DFT results

Formula & Symmetry & Case & experimental value & Functional & Mean atomic volume [Å³/atom] \\
\hline
CrAs$_{2}$ & Pnn2 & at 5 GPa & - & r2SCAN meta-GGA & 17 \\
rutile-type RuO$_{2}$ & - & -3% biaxial strain in the (001) plane & unstrained RuO2 (P42/mnm): volume 10.45 Å³/atom (diffraction) & optB88-vdW & 10 \\
B$_{4}$NP$_{2}$As & Pmm2 & at 2 GPa & - & HSE06+D3(BJ) & 13 \\
TiNbN$_{2}$ & P4/mmm & -0.8% biaxial strain in the (001) plane & - & mBEEF & 10 \\
CV$_{2}$ & P$\bar{3}$m1 & - & CV2 (Pbcn): volume 10.99 Å³/atom (diffraction) & AM05 & 11 \\
Sn$_{2}$TiO$_{4}$ & P4$_{2}$/mbc & +3% biaxial strain in the (001) plane & - & DFT (PBEsol) & 16 \\
WAu & Pm-3m & - & - & SevenNet-l3i5 (machine-learned potential) & 17 \\
MnPtZn$_{2}$ & I4/mmm & at 3 GPa & - & HSE06 hybrid DFT & 14 \\
Ca$_{2}$Mg$_{3}$Cu$_{2}$ & C2/m & - & - & DFT (PBEsol) & 22 \\
YTi2Ge4 & Immm & - & - & HSE06 hybrid DFT & 18 \\
Pd3TaTeSe7 & Pm & +1.2% uniaxial strain along [001] & - & rVV10 & 23 \\
Sr$_{3}$WSe$_{6}$ & C2/m & - & - & DFT (PBEsol) & 28 \\